DFT results

We ran DFT (r2SCAN) on Cu2ZnGeTeS3 (P1, #1) and found that its ε_∞ is 9.80, its lowest Γ-point optical vibrational wavenumber is 70 1/cm, its maximum phonon frequency ω_max at Γ (with NAC) is 363 1/cm and its maximum principal static relative permittivity is 12.7.
We ran hybrid DFT (HSE06) on ZnZrNb2O8 (C2/c) and found that its ε_∞ is 4.69, its lowest Γ-point optical vibrational wavenumber is 75 1/cm and its maximum phonon frequency ω_max at Γ (with NAC) is 865 1/cm.
When Zn2Ti3O8 (P63mc, #186) is calculated with r²SCANh, the ε_∞ is 4.86, the lowest Γ-point optical vibrational wavenumber is -64 1/cm and the maximum phonon frequency ω_max at Γ (with NAC) is 761 1/cm.
When Sr3Al2O6 (P21, #4) is calculated with hybrid DFT (HSE06), the ε_∞ is 2.83, the lowest Γ-point optical vibrational wavenumber is 46 1/cm and the maximum phonon frequency ω_max at Γ (with NAC) is 889 1/cm.
When Dy2VO5 (Pnma, #62) is calculated with PBEsol+U, on the structure from r²SCAN+U, the ε_∞ is 4.63.
When monoclinic MgWO4 is calculated with r²SCAN+U, the ε_∞ is 4.06, the lowest Γ-point optical vibrational wavenumber is 101 1/cm, the maximum phonon frequency ω_max at Γ (with NAC) is 924 1/cm and the average polar-mode frequency ⟨ω⟩ is 305 1/cm.
We ran HSE06, on the structure from r²SCAN+U on LiMnPO4 (Pnma, #62) and found that its ε_∞ is 2.79.
When Li2VSiO5 (P4/nmm) is calculated with HSE06, on the structure from r²SCAN+U, the ε_∞ is 3.19.
We ran r²SCAN0 on AlTaO4 (C2/m, #12) and found that its ε_∞ is 3.38, its lowest Γ-point optical vibrational wavenumber is 100 1/cm and its maximum phonon frequency ω_max at Γ (with NAC) is 1091 1/cm.
We ran DFT (r2SCAN) on InGa2N3 (Cmc21, #36) and found that its ε_∞ is 6.13, its lowest Γ-point optical vibrational wavenumber is 114 1/cm, its maximum phonon frequency ω_max at Γ (with NAC) is 704 1/cm and its average polar-mode frequency ⟨ω⟩ is 445 1/cm. When InGa2N3 (alloy, P63mc) is measured, the electronic permittivity is 5.48 (film, NIR-UV spectroscopic ellipsometry).
When smirnite (Bi2O2(TeO3)) is calculated with PBE0, the ε_∞ is 4.57, the lowest Γ-point optical vibrational wavenumber is 31 1/cm and the maximum phonon frequency ω_max at Γ (with NAC) is 796 1/cm.
When BaCaDy4O8 (Pmc21, #26) is calculated with PBE0, the ε_∞ is 3.78, the lowest Γ-point optical vibrational wavenumber is 42 1/cm and the maximum phonon frequency ω_max at Γ (with NAC) is 655 1/cm.
We ran r²SCANh on CaMg3SiN4 (I41/a, #88) and found that its ε_∞ is 4.42, its lowest Γ-point optical vibrational wavenumber is 87 1/cm and its maximum phonon frequency ω_max at Γ (with NAC) is 918 1/cm.
When MgZn2O3 (Imm2) is calculated with DFT (r2SCAN), the ε_∞ is 3.70, the lowest Γ-point optical vibrational wavenumber is 119 1/cm, the maximum phonon frequency ω_max at Γ (with NAC) is 638 1/cm and the average polar-mode frequency ⟨ω⟩ is 409 1/cm.
When YCrGeO5 (Pbam) is calculated with HSE06, on the structure from r²SCAN+U, the ε_∞ is 4.04.
We ran DFT (r2SCAN) on Sc3Al5O12 (R-3, #148) and found that its ε_∞ is 3.66, its lowest Γ-point optical vibrational wavenumber is 152 1/cm, its maximum phonon frequency ω_max at Γ (with NAC) is 831 1/cm and its average polar-mode frequency ⟨ω⟩ is 349 1/cm.
We ran HSE06, on the structure from r²SCAN+U on ZnCo3Fe8O16 (P-4m2) and found that its ε_∞ is 5.02.
We ran PBE0 on ZrSiO4 (I41/amd, #141) and found that its ε_∞ is 3.67, its lowest Γ-point optical vibrational wavenumber is 146 1/cm and its maximum phonon frequency ω_max at Γ (with NAC) is 1111 1/cm. In the lab, it shows an electronic permittivity of 3.84 (zircon, above 10^12 Hz).
We ran hybrid DFT (HSE06) on Ba2LuTaO6 (Fm-3m) and found that its ε_∞ is 4.10, its lowest Γ-point optical vibrational wavenumber is -46 1/cm and its maximum phonon frequency ω_max at Γ (with NAC) is 836 1/cm.
We ran r²SCANh on Ca2LaTaO6 (Pc, #7) and found that its ε_∞ is 3.93, its lowest Γ-point optical vibrational wavenumber is 72 1/cm and its maximum phonon frequency ω_max at Γ (with NAC) is 767 1/cm.
We ran r²SCANh on Sr3Sn2O7 (Cmc21, #36) and found that its ε_∞ is 3.60, its lowest Γ-point optical vibrational wavenumber is 78 1/cm and its maximum phonon frequency ω_max at Γ (with NAC) is 777 1/cm.
When TiSnO4 (P-421m, #113) is calculated with hybrid DFT (HSE06), the ε_∞ is 4.84, the lowest Γ-point optical vibrational wavenumber is 84 1/cm and the maximum phonon frequency ω_max at Γ (with NAC) is 805 1/cm.
When marcasite LiO2 (Pnnm) is calculated with HSE06, on the structure from r²SCAN, the ε_∞ is 2.74.
When SrTa6O16 (Cm, #8) is calculated with r²SCANh, the ε_∞ is 4.62, the lowest Γ-point optical vibrational wavenumber is 39 1/cm and the maximum phonon frequency ω_max at Γ (with NAC) is 974 1/cm.